* strontium manganese oxide (Sr2MnO3) in #71: rigid-ion Morse (force field) (remark: doubtful: it relaxed to a cell whose proportions differ from the given one's by over 8%; without LO-TO splitting) top optical phonon 574 cm-1
* V6C5 in C2/m, on the lattice of Nb6C5: r2SCAN density of states within about 0.4 eV of the Fermi level 0.646 states/eV per atom
* cubic gallium arsenide, biaxial ε∥ = -1%, (110) plane: r2SCAN energy relative to the unstrained cell 2.437 meV/atom, mean in-plane stress, positive in tension -1.636 GPa
* Ag in Fm-3m, +1.6% uniaxial strain along [111]: v2-sregTM density of states within about 0.2 eV of the Fermi level 0.270 states/eV per atom, mean Fermi velocity 13.98 10⁵ m/s, Drude plasma energy (mean over directions) 9.027 eV, Drude plasma energy (in the basal plane) 9.049 eV, Drude plasma energy (along c) 8.983 eV, resistivity times mean free path, ρλ (mean over directions) 8.610 10⁻¹⁶ Ω m²; vs experiment: unstrained Ag (Fm-3m): plasma energy = 9.2 eV (Drude plasma energy), plasma energy = 9 eV (approximate, Drude plasma energy), plasma energy = 8.9 eV (Drude fit to optical data)
* tin bismuth telluride (SnBiTe3) in #148: r2SCAN+D3(BJ)-ATM hole mass (harmonic mean over directions) 0.474 m_e
* TiNi2Al in Fm-3m: PBEsol density of states within about 0.2 eV of the Fermi level 0.855 states/eV per atom, mean Fermi velocity 2.895 10⁵ m/s
* Ba2I3Br in #115: PBEsol+D3 energy of formation -2.21 eV/atom
* intermetallic PtRhAl2 in #119: SevenNet-l3i5 (machine-learned potential) energy of formation -0.95 eV/atom
* FeAuF6 in R-3, +1.6% biaxial strain in the (10-10) plane: HSE06 theoretical band gap 2.52 eV
* intermetallic NbIrCo4 in #216: HSEsol net moment 1.33 μB/atom
* strontium scandium indium oxide (Sr2Sc3InO8) in #8, biaxially strained by +2.25% in the (100) plane, cell otherwise fixed: HSE06 mean distance to the nearest neighbour 2.180 Å, shortest distance from O to its first shell of neighbours 2.062 Å, longest distance from O to its first shell of neighbours 2.337 Å
* ZnMg3SeTe3 in #8: HSE06 energy of formation -1.00 eV/atom